## Zn2MgO3 (P3m1), P3m1 ordering, 17% unlike pairs
HSE06@PBE results
calculated smallest direct gap: 2.997 eV
expt.: Zn2MgO3 (alloy, P63mc): band gap 3.99 eV (film, optical transmission)

## Pd
optB88-vdW results
bulk modulus: 168 GPa
expt.: bulk modulus 187 GPa (fcc, 298 K, annealed)

## B4P2AsSb (Pmm2)
LDA results
hole mass (harmonic mean over directions): 0.268 m_e
shear modulus (Hill average): 135.1 GPa
Young's modulus (Hill average): 309.9 GPa
Poisson's ratio (Hill average): 0.147
Vickers hardness (empirical estimate): 20.40 GPa

## Zn4SSeTe2 (P3m1)
PBEsol results
calculated smallest direct gap: 0.284 eV

## cubic perovskite SnMgO3
PBE results
shear modulus (Hill average): 69.41 GPa
Young's modulus (Hill average): 180.9 GPa
elastic constant C11: 295.5 GPa
elastic constant C12: 81.90 GPa
elastic constant C44: 51.66 GPa

## AgCuCl2 (P-4m2)
PBE+D4 results
remark: doubtful: the gap is so narrow that the bands may be crossed or inverted
calculated smallest direct gap: 0.119 eV

## Pt7Ag (Fm-3m)
PBEsol results
density: 20.24 g/cm³
mean distance to the nearest neighbour: 2.775 Å
lattice constant a: 7.849 Å
mean distance from the Ag site to its 12 nearest neighbours: 2.775 Å

## WNb2TaSi4 (R3m)
PET-OMAD-S (machine-learned potential) results
remark: doubtful: it relaxed to a cell whose proportions differ from the given one's by over 8%
shear modulus (Hill average): 34.16 GPa
Young's modulus (Hill average): 95.73 GPa
elastic constant C11: 215.1 GPa
elastic constant C12: 143.2 GPa
elastic constant C13: 144.6 GPa
elastic constant C33: 172.8 GPa

## Zn2SeTe (R-3m)
PBEsol results
remark: without LO-TO splitting
highest zone-center phonon: 187 cm⁻¹

## ReSSe (P63mc)
r2SCAN results
remark: doubtful: it includes the strain energy of another functional's geometry
formation energy: -0.23 eV per atom

## Cu2GeTe3 (Cc)
PBEsol results
volume: 26.2 Å³ per atom

## Bi2O2Se (I4/mmm), pressure: 4.5 GPa
GW (G₀W₀@PBE) results
calculated band gap: 1.11 eV

## β′-AlNi2Ti
LDA results
density of states within about 0.2 eV of the Fermi level: 0.844 states/eV per atom
mean Fermi velocity: 2.891 10⁵ m/s

## 1T-TiS2, (0001) plane strained biaxially by -1%
r2SCAN+rVV10 results
remark: without LO-TO splitting
highest zone-center phonon: 390 cm⁻¹

## SnCdCaH2 (P3m1)
MACE-MPA-0 (machine-learned potential) results
formation energy: -0.22 eV per atom

## NbTi3Si4 (Pmmm)
SCAN results
density of states within about 0.2 eV of the Fermi level: 0.575 states/eV per atom